Calculated properties

Crystal & Space group & System & expt. & Functional & Remark & E_f [eV atom⁻¹] \\
\hline
PtPb4S2Se3 & R3m, no. 160 & - & - & r2SCAN & - & -0.46 \\
Cd3BaO4 & Cmmm, no. 65 & - & - & PBEsol & - & -1.29 \\
AlB3N4 & R3m, no. 160 & - & - & PET-OMat-S (machine-learned potential) & - & -1.02 \\
CsScS2 & R-3m & - & - & MACE-MPA-0 (machine-learned potential) & - & -1.68 \\
RuAgP & F-43m & - & - & MS1 & - & 0.16 \\
Hf2ScN3 & P-3m1, no. 164 & - & - & PET-OMAD-S (machine-learned potential) & - & -2.05 \\
Pb3ZnO4 & Amm2, no. 38 & - & - & MACE-MPA-0 (machine-learned potential) & - & -1.11 \\
Ni2CoSb8 & P-1, no. 2 & - & - & HSE06 & doubtful: it includes the strain energy of another functional's geometry & 0.00 \\
CuSc3SiSe7 & P6_3, no. 173 & - & - & PET-MAD-S 1.6+D3(BJ) (machine-learned potential) & - & -1.31 \\
Al4BAs5 & I-4m2, no. 119 & - & - & HSE06 & - & -0.40 \\
ordered VSe0.25Te1.75 & P3m1, no. 156 & - & - & vdW-DF2 & - & -0.27 \\
Pt5Si & P-62m & - & - & r2SCAN & doubtful: it includes the strain energy of another functional's geometry & -0.12 \\
NbCrMo2C2N2 & P-3m1 & - & - & MACE-MPA-0 (machine-learned potential) & - & -0.29 \\
AlMnLi2O4 & Pmn2_1, no. 31 & - & - & rSCAN & - & -2.49 \\
sodium selenate & Cmcm, no. 63 & - & Na2SeO4 (Fddd): formation enthalpy = -254 kcal/mol, or -1.57 eV/atom (298 K) & revTPSS & doubtful: it includes the strain energy of another functional's geometry & -1.33 \\
Ni3Pt2Pd3 & R3m, no. 160 & FM & - & rMS-RPBEl & doubtful: it includes the strain energy of another functional's geometry & -0.06 \\
NbZr3Se6Te2 & P3m1 & - & - & r2SCAN+D3(BJ) & - & -1.15 \\
CaB2O4 & Cccm & - & CaB2O4 (Pbcn): formation enthalpy = -2030.9 kJ/mol (single crystal, 298 K) & vdW-DF-cx & doubtful: it includes the strain energy of another functional's geometry & -2.85 \\
ordered Mg0.5Zn0.5S0.25Se0.75 & R3m, no. 160 & - & - & r2SCAN & - & -1.16 \\
HfCs2O3 & Cmce, no. 64 & - & - & PBEsol & - & -2.45 \\
L21 AlCo2Ti & - & - & formation enthalpy = -220 kJ/mol (powder, 298 K, high-temperature direct synthesis calorimetry) & TM & - & -0.64 \\
HfBi2BaO6 & R3, no. 146 & - & - & HSE06 & - & -2.22 \\
Cs3AuGe4 & Pmmn & - & - & LDA & doubtful: it includes the strain energy of another functional's geometry & -0.30 \\
KIrS2 & R-3m & - & - & MACE-MPA-0 (machine-learned potential) & - & -0.69 \\